Q: What does r²SCAN0, of the electrons alone, at long wavelengths give for pyrochlore Y2Zr2O7?
A: The optical anisotropy Δn is 0.000 and the RI is 1.977.

Task: estimate the r²SCAN0, of the electrons alone, at long wavelengths result for HgSi2O5 (#14).
Answer: optical anisotropy Δn 0.075 and RI 1.559

Q: What does r²SCAN, of the electrons alone, at long wavelengths give for LiBiO3 (#148)?
A: The optical anisotropy Δn is 0.300 and the RI is 2.119.

Task: estimate the HSE06, on the structure from r²SCAN+U, of the electrons alone, at long wavelengths result for Cu2Ge3O8 (C2/m).
Answer: optical anisotropy Δn 0.141 and RI 1.968

Task: estimate the r²SCAN, of the electrons alone, at long wavelengths result for Ba2MoO5 (#99).
Answer: optical anisotropy Δn 0.074 and RI 1.937

Q: What does r²SCAN, of the electrons alone, at long wavelengths give for CaBiSiS4 (P4/nnc)?
A: The optical anisotropy Δn is 0.281 and the RI is 2.294.

Q: What does HSE06+D3, of the electrons alone, at long wavelengths give for PtSe2 (R-3m)?
A: The optical anisotropy Δn is 1.006 and the RI is 3.789.

Task: estimate the r²SCANh, of the electrons alone, at long wavelengths result for LaAuO2 (R-3m).
Answer: optical anisotropy Δn 0.027 and RI 2.124

Task: estimate the r²SCAN, of the electrons alone, at long wavelengths result for Ca2MgSiF2 (P63/mmc).
Answer: optical anisotropy Δn 0.613 and RI 2.505

Q: What does r²SCANh, of the electrons alone, at long wavelengths give for MgGa2SiAs4 (I-42m)?
A: The optical anisotropy Δn is 0.037 and the RI is 3.106.

Task: estimate the r²SCAN, of the electrons alone, at long wavelengths result for HfP2O7 (P21/c).
Answer: optical anisotropy Δn 0.063 and RI 1.636

Task: estimate the r²SCANh, of the electrons alone, at long wavelengths result for Mg3Si5As6 (R3).
Answer: optical anisotropy Δn 0.019 and RI 2.978

Q: What does r²SCAN, of the electrons alone, at long wavelengths give for LiBeF3 (#15)?
A: The optical anisotropy Δn is 0.004 and the RI is 1.379.
When LiBeF3 (phase not stated) is measured, the refractive index is 1.35.

Task: estimate the HSE06, on the structure from r²SCAN+U, of the electrons alone, at long wavelengths result for AlCrV2O8 (#12).
Answer: optical anisotropy Δn 0.063 and RI 2.048

Task: estimate the HSE06, on the structure from r²SCAN+U, of the electrons alone, at long wavelengths result for AlMo(BO3)2 (#148).
Answer: optical anisotropy Δn 0.098 and RI 1.882

Task: estimate the r²SCAN, of the electrons alone, at long wavelengths result for tetragonal PbTiO3 (P4mm).
Answer: optical anisotropy Δn 0.065 and RI 2.437
When it is measured, the refractive index is 2.75 (tetragonal, at 589 nm).

Q: What does r²SCANh, of the electrons alone, at long wavelengths give for YMg5Al9C10 (Cm)?
A: The optical anisotropy Δn is 0.241 and the RI is 2.771.

Task: estimate the HSE06, of the electrons alone, at long wavelengths result for Sb4B2O9 (#18).
Answer: optical anisotropy Δn 0.206 and RI 1.678

Task: estimate the r²SCAN, of the electrons alone, at long wavelengths result for tetragonal perovskite TiSnO3 (#99).
Answer: optical anisotropy Δn 0.002 and RI 2.473

Q: What does r²SCANh, of the electrons alone, at long wavelengths give for CdZn3Si4As8 (P-4)?
A: The optical anisotropy Δn is 0.015 and the RI is 3.214.

Q: What does r²SCAN, of the electrons alone, at long wavelengths give for SrGa2TiN4 (#152)?
A: The optical anisotropy Δn is 0.037 and the RI is 2.500.

Q: What does r²SCAN, of the electrons alone, at long wavelengths give for MgWO4 (#2)?
A: The optical anisotropy Δn is 0.092 and the RI is 1.618.
Experiment gives MgWO4 (P2/c) a refractive index of 2.2027 (at 633 nm, greatest principal value, prism coupler).

Task: estimate the HSEsol, of the electrons alone, at long wavelengths result for CsSmSiS4 (#19).
Answer: optical anisotropy Δn 0.201 and RI 2.063

Q: What does r²SCAN, of the electrons alone, at long wavelengths give for HfSnC6 (#186)?
A: The optical anisotropy Δn is 0.246 and the RI is 2.533.